How well do first-principles methods describe huntite-type DyAl3B4O12?

### Lattice constant c
| source | value | notes |
|---|---|---|
| DFT-PBEsol | 7.21 Å | calculated |
| experiment | 7.235 Å | single crystal, 100 K, single-crystal X-ray diffraction |

### Lattice constant a
| source | value | notes |
|---|---|---|
| DFT-PBEsol | 9.312 Å | calculated |
| experiment | 9.3 Å | huntite |

### Volume
| source | value | notes |
|---|---|---|
| DFT-PBE | 9.25 Å³/atom | calculated |
| DFT (r2SCAN) | 8.98 Å³/atom | calculated |
| experiment | 9.02 Å³/atom | 100 K, diffraction |